Formula & Space group & System & measured & Method & Remark & Result \\
\hline
Ga$_4$Pt$_2$Zn$_3$ & C2/m, monoclinic & - & - & GGA-PBEsol & - & V/N 15.7 A^3/atom \\
O$_4$Sr$_2$Ta & I4/mmm, tetragonal & ε_[100] = +3%, uniaxial & - & PET-MAD-S 1.6 (machine-learned potential) & - & V/N 14.8 A^3/atom \\
MnS$_3$Sc & Pnma, orthorhombic & - & - & r²SCAN & - & net magnetization 0.80 μ_B/atom \\
ordered Hg$_{0.375}$Cd$_{0.625}$S$_{0.875}$Se$_{0.125}$ & P3m1, trigonal & - & - & HSE & - & V/N 26.2 A^3/atom \\
SrCuSeF & P4/nmm & on the lattice of SrCuSF & SrCuSeF (P4/nmm): band gap = 2.8 eV (film, UV-vis-NIR optical transmission) & GW (G0W0@r2SCAN) & - & computed band gap E$_g$ 2.88 eV \\
MgCo2Pb & P4/mmm & - & - & MACE-MPA-0 (machine-learned potential) & - & V/N 15.4 A^3/atom \\
C$_4$H$_5$BrClN$_3$ & P$\bar{1}$, triclinic & - & - & HSE06+D3 & - & a 5.905 Å; b 7.340 Å; unit-cell edge length c 8.436 Å; crystallographic density D$_x$ 2.031 g/cm^3; mean NN distance 1.236 Å \\
Br$_4$Cl$_2$LuY & C2, monoclinic & - & - & DFT-LDA & - & computed band gap E$_g$ 3.93 eV \\
Br$_6$K$_2$Pb & I4/m, tetragonal & - & - & r²SCAN & - & V/N 34.1 A^3/atom \\
Cu2SiS2Se & Imm2 & - & - & PET-OMAD-S (machine-learned potential) & - & arithmetic mean of the Voigt and Reuss shear moduli 31.92 GPa; aggregate Young's modulus Y (VRH) 84.90 GPa; Poisson's ratio (Voigt–Reuss–Hill average) 0.330; longitudinal wave velocity of the polycrystalline aggregate 5.254 km/s; aggregate shear-wave velocity V$_S$ 2.648 km/s; Θ$_D$ (elastic) 336.5 K \\
Ir$_3$Mg$_2$Ta & P4/mmm, tetragonal & pressurized to 5 GPa & - & r2SCAN+rVV10 & - & V/N 14.9 A^3/atom \\
MgZn6S6Se & R3m & at 1 GPa & - & PET-OMat-S (machine-learned potential) & - & V/N 20.8 A^3/atom \\
Bi$_2$GeIn$_4$Te & I$\bar{4}$2m, tetragonal & - & - & r²SCAN & - & formation energy -0.15 eV/atom \\
Mo$_2$O$_8$Zr & C2/m, monoclinic & ε_[001] = -0.8%, uniaxial & - & vdW-DF-cx & - & electron effective mass 0.95 m_e \\
CCrN$_2$V$_2$ & Fmmm, orthorhombic & -0.5% biaxial strain parallel to (001) & - & PBEsol+DMFT & - & highest long-lived on-site d-electron moment in the paramagnetic (PM) phase 0.776 Bohr magnetons; maximum instantaneous local moment of a d shell 2.014 Bohr magnetons; ratio of the quasiparticle effective mass to the band mass 1.618 \\
Li2AgAsI6 & R-3 & - & - & MACE-MPA-0 (machine-learned potential) & - & V/N 33.3 A^3/atom \\
Bi$_3$FeO$_7$ & C222$_1$, orthorhombic & - & - & GGA-PBEsol & not the ground state & formation energy -1.19 eV/atom \\
Al$_2$BaO$_6$Zr & R32, rhombohedral & - & - & rigid-ion Morse (force field) & without LO-TO splitting & highest Γ-point phonon frequency 866 cm^-1 \\
SSe$_7$Sn$_3$Ta & P3m1, trigonal & +1% biaxial strain parallel to (0001) & - & DFT-LDA & - & electronic density of states near the Fermi level (within about 0.4 eV) 0.234 states/eV per atom \\
NbO$_8$VZr$_2$ & Cmm2, orthorhombic & - & - & GGA-PBEsol & - & V/N 11.8 A^3/atom \\
Al$_4$As$_6$In$_3$Sb & Imm2, orthorhombic & - & - & PET-MAD-S 1.6 (machine-learned potential) & - & frequency of the lowest Γ-point optical mode (negative values denote imaginary frequencies) 37.26 cm^-1 \\
ZrPt2S2Se4 & Cm & - & - & M06-SX & - & computed minimum direct band gap 1.815 eV \\
KTi2NbO6 & C2/m & - & - & r2SCAN50 & - & computed band gap E$_g$ 4.14 eV \\
Al$_3$Ga$_2$In$_2$Sb$_7$ & R3m, rhombohedral & - & - & HSE & - & computed band gap E$_g$ 0.70 eV \\